Simulation summary

At the DFT (PBEsol) level, Ba3Ti2SnO9 (space group Pmm2) shows a mean atomic volume of 13.2 Å^3/atom.

According to r2SCAN meta-GGA, Hg1 P2 Ru1 (space group No. 160) has a mean atomic volume of 20.7 Å^3/atom.

According to r2SCAN meta-GGA, Laves phase CsBi$_2$ has a heat of formation of -0.35 eV/atom.

According to SevenNet-0 (machine-learned potential), ordered W$_{0.5}$Mo$_{0.5}$Si$_2$ (space group No. 3) has a mean atomic volume of 13.6 Å^3/atom.

At the DFT (PBEsol) level, Si4 Ti2 V1 Zr1 (space group No. 47) (at a pressure of 20 GPa) shows a lattice parameter a of 3.468 Å, a b lattice parameter of 4.058 Å, a unit-cell edge length c of 7.441 Å, a ρ of 5.554 g/cm^3, a ⟨d$_{NN}$⟩ of 2.509 Å and a shortest Ti nearest-neighbour distance of 2.468 Å.

According to DFT (PBEsol), Ca1 Mg1 Se8 Te2 (space group No. 82) has a lattice parameter a of 6.302 Å, a unit-cell edge length c of 15.51 Å, a ρ of 5.131 g/cm^3, a ⟨d$_{NN}$⟩ of 2.703 Å, a shortest Se nearest-neighbour distance of 2.677 Å and a longest Se–X distance (X = first-shell neighbor) of 3.407 Å.

At the MACE-MPA-0 (machine-learned potential) level, Hf1 Nb1 O4 (space group No. 7) (remark: without LO-TO splitting) shows a highest-frequency Γ mode without LO–TO splitting of 632 1/cm.

When Si (Fd-3m) is measured, the shear modulus is 66.5 GPa. When Si (phase not stated) is measured, the Young's modulus is 160 GPa (membrane material). At the r2SCAN meta-GGA level, 4H-silicon shows a Hill shear modulus of 68.37 GPa, a VRH Young's modulus of 166.3 GPa, a C$_{11}$ of 197.2 GPa, a C$_{12}$ of 56.26 GPa and a C$_{13}$ of 37.90 GPa.